DFT results

According to PBE, pyrochlore Y2Ti2O7 (Fd-3m) has a calculated electronic band gap of 2.8 eV. At the LDA level, orthorhombic perovskite calcium zirconium oxide shows a calculated electronic band gap of 4.0 eV. According to revPBE, BaEu2ZnO5 (#62) has a calculated electronic band gap of 0.0 eV. According to PBE0, spinel Mn ferrite (#227) has a calculated electronic band gap of 2.4 eV. As measured, MnFe2O4 (Fd-3m) has an optical gap of 1.5 eV (nanostructure, 6 nm, diffuse reflectance). According to vdW-DF2, CdI2-type titanium dichloride (remark: it relaxed far from the starting structure) has a calculated electronic band gap of 0.4 eV. According to HISS, tetragonal scheelite BiVO4 (I41/a) (on the r2SCAN structure) has a calculated electronic band gap of 3.8 eV. At the r2SCANh level, K2Ce(PO4)2 (#141) shows a calculated electronic band gap of 2.8 eV. When K2Ce(PO4)2 (P21/c) is measured, the band gap is 2.46 eV (optical absorption). According to r2SCAN+DMFT at 600 K, paramagnetic, rutile CrO2 (P42/mnm) (on the r2SCAN+U structure) has a calculated electronic band gap of 0.0 eV. At the G0W0@PBE level, cesium triborate (CsB3O5) (#19) (with r2SCAN cell and atomic positions) shows a calculated electronic band gap of 8.6 eV. In the lab, CsB3O5 (P212121) shows an optical gap of 7.42 eV (absorption edge). According to an optimally tuned hybrid with spin-orbit coupling, orthorhombic barium orthosilicate (#62) (with r2SCAN cell and atomic positions) has a calculated electronic band gap of 7.7 eV. According to RPBE, Rh2S3 (Pbcn) has a calculated electronic band gap of 0.2 eV. As measured, it has a band gap of 0.8 eV (orthorhombic, thermal gap). According to revTPSS, CsNO3 (P31) has a calculated electronic band gap of 3.6 eV. At the QSGW level, defect chalcopyrite cadmium indium telluride (#82) (geometry: r2SCAN-rVV10) shows a calculated electronic band gap of 2.1 eV. Experimentally, it has a band gap of 1.27 eV (optical absorption). According to vdW-DF3-opt2, chrysoberyl (beryllium aluminum oxide) has a calculated electronic band gap of 6.3 eV. As measured, it has a band gap of 9.0 eV (approximate value). According to DD-r2SCANH with spin-orbit coupling, wurtz-stannite AgCd2GaS4 (with r2SCAN cell and atomic positions) has a calculated electronic band gap of 2.7 eV. When AgCd2GaS4 (Pmn21) is measured, the optical gap is 2.15 eV (orthorhombic, 300 K). According to PBE, tetragonal potassium azide has a calculated electronic band gap of 4.2 eV. According to B3LYP, BaV6O11 (#194) has a calculated electronic band gap of 1.9 eV. According to HSE06, CsTmCdTe3 (#63) (remark: 4f levels left out) has a calculated electronic band gap of 2.3 eV. When it is measured, the band gap is 2.01 eV (orthorhombic). According to r2SCAN0, CsBi3Se5 (Pnma) (on the r2SCAN+rVV10 structure) has a calculated electronic band gap of 2.2 eV. At the HSE06 with spin-orbit coupling level, Ag5IO6 (R-3c) (on the r2SCAN structure) shows a calculated electronic band gap of 1.1 eV. Measurements on Ag5IO6 (R-3c) find a band gap of 1.4 eV (optical). According to r2SCANh, CsBiGeS4 (#14) (geometry: r2SCAN-rVV10) has a calculated electronic band gap of 2.6 eV. Measurements on CsBiGeS4 (monoclinic) find a band gap of 2.28 eV. According to B3LYP, galaxite (manganese aluminum oxide) has a calculated electronic band gap of 4.9 eV. According to PBE0, Be3Mn4Si3O12S (#218) has a calculated electronic band gap of 5.5 eV. At the PBE0 level, half-Heusler HfCoSb shows a calculated electronic band gap of 2.2 eV.